Calculated properties

Q: What does r2SCAN+rVV10 give for Ca and Ti co-doped wurtzite GaN (8.33% and 8.33% of cation sites, respectively) ((0001) film, -2% biaxial strain, one Ga40Ca4Ti4N48 SQS) (remark: not checked against measurements)?
A: The lattice constant a is 3.174 Å and the lattice constant c is 5.277 Å.

Q: What does DFT (LDA) give for anatase TiO2 with 1 Ti replaced by Zr in a supercell of 8 formula units ((101) film at +2% biaxial strain, space group P1, the ideal anatase cell's axes) (remark: not checked against measurements)?
A: The a is 3.723 Å, the unit cell parameter b is 3.844 Å, the lattice parameter c is 9.765 Å, the V/f.u. is 34.92 Å³ and the max(abs(α − 90°), abs(β − 90°), abs(γ − 90°)) is 1.7 °.

Task: estimate the DFT (LDA) result for polar orthorhombic (Pca21) HfO2 ((001) film at +2% biaxial strain) (remark: not checked against measurements).
Answer: lattice constant a 5.286 Å, b-axis lattice parameter 5.077 Å and lattice constant c 4.934 Å

Task: estimate the r2SCAN+rVV10 result for Pca2₁ ZrO2 with 12.5% Ce on the cation sites ((001) film, -2% biaxial strain, one Zr28Ce4O64 SQS) (remark: not checked against measurements).
Answer: lattice constant a 5.200 Å, b-axis lattice parameter 5.010 Å and lattice constant c 5.216 Å

Task: estimate the DFT (r2SCAN) result for wurtzite AlN doped with 33.3% In on the cation sites (zero pressure, one Al32In16N48 SQS) (remark: not checked against measurements).
Answer: lattice constant a 3.247 Å and lattice constant c 5.235 Å

Q: What does hybrid DFT (HSE06) give for wurtzite AlN with B on 6.25% of the cation sites (stress-free, one quasi-random Al45B3N48 cell) (remark: not checked against measurements)?
A: The lattice constant a is 3.072 Å and the lattice constant c is 4.919 Å.

Task: estimate the DFT (r2SCAN) result for the alloy Ag0.75Au0.25 with atoms randomly distributed on an fcc lattice.
Answer: lattice constant a 4.108 Å, average Ag-Ag bond length, d_avg 2.904 Å, Ag-Au bond length (average) 2.904 Å and average Au-Au bond length, d_avg 2.916 Å

Q: What does DFT (LDA) give for GaN:Mg (layered hexagonal, planarity enforced, Mg = 6.25% of cations, compensating V_N = 2.08% of N sites) (zero pressure, one Ga45Mg3N47 SQS) (remark: not checked against measurements)?
A: The lattice constant a is 3.310 Å and the lattice constant c is 4.596 Å.

Q: What does DFT (PBEsol) give for rocksalt-structured AlN with 8.33% of its cation sites taken by Ca and 8.33% by Ge (zero pressure, one Al40Ca4Ge4N48 SQS) (remark: not checked against measurements)?
A: The lattice constant a is 4.133 Å.

Q: What does DFT (LDA) give for wurtzite Al0.67Sc0.33N with Zn on 8.33% of the cation sites and O on 8.33% of the anion sites (zero pressure, one Al28Sc16Zn4N44O4 SQS) (remark: not checked against measurements)?
A: The lattice constant a is 3.268 Å and the lattice constant c is 4.857 Å.

Q: What does DFT (r2SCAN) give for KAu4In2 (I4/mcm)?
A: The a is 8.769 Å and the lattice parameter c is 8.387 Å.
Experimentally, it has a = 8.668, c = 8.368 Å (293 K, diffraction).

Q: What does r2SCAN+rVV10 give for anatase TiO2 ((001) film at 0% biaxial strain, space group I41/amd, the ideal anatase cell's axes a ≤ b) (remark: not checked against measurements)?
A: The a is 3.775 Å, the unit cell parameter b is 3.775 Å, the lattice parameter c is 9.528 Å and the V/f.u. is 33.94 Å³.

Task: estimate the DFT (LDA) result for (Sc + Ta)-doped rutile TiO2 (8-f.u. cell, Ti sites substituted with 4 Sc and 4 Ta) (lowest-energy configuration found, zero stress, space group P-421m, axes of the ideal rutile cell with a ≤ b) (remark: not checked against measurements).
Answer: a 4.709 Å, unit cell parameter b 4.709 Å, lattice parameter c 3.113 Å and V/f.u. 34.51 Å³

Task: estimate the r2SCAN+rVV10 result for rutile TiO2 with 1 Sn for Ti in 8 formula units ((110) film clamped to the lattice of MoO2, space group Cm, the ideal rutile cell's axes a ≤ b) (remark: not checked against measurements).
Answer: a 4.769 Å, unit cell parameter b 4.769 Å, lattice parameter c 2.781 Å, V/f.u. 31.60 Å³ and max(abs(α − 90°), abs(β − 90°), abs(γ − 90°)) 2.1 °

Q: What does r2SCAN+rVV10 give for layered hexagonal (held flat) AlN with compensating vacancies on 4.17% of the cation sites and compensating vacancies on 4.17% of the N sites (Al46N46 supercell, zero stress)?
A: The lattice constant a is 3.298 Å and the lattice constant c is 4.139 Å.

Task: estimate the r2SCAN+rVV10 result for Zn and V co-doped wurtzite AlN (4.17% and 2.08% of cation sites, respectively) (zero pressure, one Al45Zn2VN48 SQS) (remark: not checked against measurements).
Answer: lattice constant a 3.112 Å and lattice constant c 4.984 Å

Q: What does DFT (PBEsol) give for Pca2₁ HfO2 with 6.25% Si on the cation sites ((001) film, 0% biaxial strain, one Hf30Si2O64 SQS) (remark: not checked against measurements)?
A: The lattice constant a is 5.265 Å, the b-axis lattice parameter is 4.988 Å and the lattice constant c is 5.015 Å.

Q: What does DFT (PBEsol) give for polar orthorhombic (Pca21) ZrO2 with Si on 12.5% of the cation sites, with the dopants filling adjacent cation planes in turn, normal to the polar phase's a axis (stress-free, Zr28Si4O64 cell) (remark: not checked against measurements)?
A: The lattice constant a is 5.193 Å, the b-axis lattice parameter is 5.009 Å and the lattice constant c is 5.049 Å.

Q: What does r2SCAN+rVV10 give for wurtzite ZnO doped with 33.3% Cd on the cation sites (zero pressure, one Zn32Cd16O48 SQS) (remark: not checked against measurements)?
A: The lattice constant a is 3.349 Å and the lattice constant c is 5.346 Å.

Q: What does DFT (r2SCAN) give for polar Pca2₁ ZrO2 with cation-site fractions of 3.12% Ba and 6.25% Ta (zero pressure, one Zr29Ta2BaO64 SQS) (remark: not checked against measurements)?
A: The lattice constant a is 5.304 Å, the b-axis lattice parameter is 5.088 Å and the lattice constant c is 5.117 Å.

Q: What does DFT (PBEsol) give for L12 ScIr3?
A: The a is 3.896 Å.

Q: What does DFT (r2SCAN) give for LuB12 (Fm-3m)?
A: The a is 7.442 Å.
Experiment gives LuB12 (Fm-3m) a = 7.463 Å (UB12 type).

Task: estimate the DFT (LDA) result for layered hexagonal Al0.75Sc0.25N doped with 33.3 cat% Ga, held flat (zero pressure, one Al20Ga16Sc12N48 SQS).
Answer: lattice constant a 3.383 Å and lattice constant c 4.336 Å

Q: What does r2SCAN+rVV10 give for rock salt AlN with Gd on 4.17% of the cation sites (stress-free, one quasi-random Al46Gd2N48 cell) (remark: not checked against measurements)?
A: The lattice constant a is 4.093 Å.